DFT results

* PbVGe2 (space group P4/mmm): DFT-PBEsol volume 23.0 Å³/atom
* In3Ga2P5 (space group R3m), -1.5% uniaxial deformation along [11-20]: DFT-PBEsol volume 23.1 Å³/atom
* Na6CTe (space group R-3m): PET-OMat-S (machine-learned potential) volume 28.3 Å³/atom
* Sr2HfTiO6 (space group Amm2): DFT-r2SCAN volume 13.1 Å³/atom
* LaIr3Pb2 (space group P6/mmm): PET-MAD-S 1.6 (machine-learned potential) volume 21.1 Å³/atom
* W3MoTe8 (space group Pm), (001)-plane biaxial strain: +1%: PBE+D3(BJ) volume 24.8 Å³/atom
* ZrPtS4 (space group P2/m), +0.8% biaxial strain in the (100) plane: PBE+D3(BJ) volume 19.9 Å³/atom
* CaSrHfSnO6 (space group Pmmm): r2SCAN+rVV10 volume 13.4 Å³/atom
* CoNi2Si6 (space group P-3m1), -1.5% biaxial strain in the (0001) plane: PET-MAD-S 1.6 (machine-learned potential) volume 12.4 Å³/atom
* PbGa2O4 (space group Ama2): MACE-MPA-0 (machine-learned potential) volume 15.9 Å³/atom; vs experiment: volume 15.07 Å³/atom (diffraction)
* In7P6As (space group R3m), +1.6% biaxial strain in the (0001) plane: GFN1-xTB (tight binding) volume 27.3 Å³/atom
* Ta2CN (space group Imm2): PET-OMat-S (machine-learned potential) volume 11.2 Å³/atom
* tungsten trioxide (WO3) (space group Pm-3m): DFT-r2SCAN volume 13.8 Å³/atom; vs experiment: WO3 (P21/c): volume 13.22 Å³/atom (diffraction)
* Li2SrHfGe2 (space group P-62m): PET-MAD-S 1.6+D3(BJ) (machine-learned potential) volume 19.8 Å³/atom
* WMoCrN3 (space group R32): DFT-PBEsol volume 9.4 Å³/atom
* BaTiO3 (space group I4/m), -2% biaxial strain in the (001) plane: DFT-r2SCAN volume 14.9 Å³/atom; vs experiment: unstrained BaTiO3 (R3m): volume 12.83 Å³/atom (diffraction)
* CoCuSn2 (space group P-3m1), (11-20)-plane biaxial strain: -0.8%: DFT-PBE volume 18.4 Å³/atom
* layered lithium nickel oxide (space group R-3m): SCAN volume 8.4 Å³/atom
* Li4AsH (space group I41/a), -2.25% uniaxial deformation along [001]: AM05 volume 14.9 Å³/atom
* ZrTiTa2Si2 (space group Amm2), at p = 12 GPa: PET-MAD-S 1.6 (machine-learned potential) volume 15.5 Å³/atom
* Li4ZrS3O (space group Cmc21): PET-MAD-S 1.6 (machine-learned potential) volume 17.5 Å³/atom
* Ag2PdSn (space group Pm): DFT-r2SCAN volume 17.8 Å³/atom
* MgHgZnS3 (space group P3m1): DFT (LDA) volume 21.6 Å³/atom
* SiGeO4 (space group Cmmm): DFT-PBEsol volume 8.6 Å³/atom
* Cr6RuRhN2 (space group P4/mmm): SevenNet-l3i5 (machine-learned potential) volume 11.1 Å³/atom
* CoNiGeSi (space group P21), -1% biaxial strain in the (010) plane: SevenNet-0 (machine-learned potential) volume 11.7 Å³/atom
* HfTi3Si8 (space group C222), (001)-plane biaxial strain: -3.6%: PET-MAD-S 1.6 (machine-learned potential) volume 13.6 Å³/atom
* lanthanum aluminate (LaAlO3) (space group R-3): SevenNet-0 (machine-learned potential) volume 12.7 Å³/atom; vs experiment: LaAlO3 (Pm-3m): volume 11.11 Å³/atom (diffraction)
* wurtzite germanium carbide: r2SCAN+D3(BJ) volume 11.8 Å³/atom
* Ni4ZnO5 (space group Immm), (001)-plane biaxial strain: -0.75%: rigid-ion Morse (force field) volume 9.1 Å³/atom
* Na6ZnCd2 (space group C2/m): PET-MAD-S 1.6 (machine-learned potential) volume 28.5 Å³/atom
* Al2NP (space group R3m), +0.5% uniaxial deformation along [1-100]: PET-OMAD-S (machine-learned potential) volume 15.0 Å³/atom